calcite-type strontium carbonate, -3% uniaxial deformation along [1-100] by SevenNet-l3i5+D3(BJ) (machine-learned potential) → volume 14.4 Å³ per atom; vs measured: unstrained SrCO3 (Pnma): volume = 12.76 Å³/atom (diffraction)
CuAu-ordered Ga2SbAs (space group P-4m2) by SevenNet-l3i5 (machine-learned potential) → volume 26.6 Å³ per atom
scheelite calcium tungsten oxide by DFT (PBE) → volume 13.6 Å³ per atom; vs measured: volume = 13.02 Å³/atom (298 K, diffraction)
tetragonal NaBaZrBiO6 (space group P4/nmm) by DFT (PBE) → volume 14.9 Å³ per atom
orthorhombic PbSi4CGe4 (space group Imm2), (001) plane strained biaxially by +2% by DFT (PBE) → volume 21.7 Å³ per atom
monoclinic Mo4Se5S3 (space group Cm), -0.5% uniaxial deformation along [010] by GFN1-xTB (tight binding) → volume 19.1 Å³ per atom
rhombohedral Zn3InGaO6 (space group R3m) by MACE-MPA-0+D3(BJ) (machine-learned potential) → volume 12.4 Å³ per atom
monoclinic InGa3O6 (space group Cm), (100) plane strained biaxially by +3.6% by DFT (PBE) → volume 11.8 Å³ per atom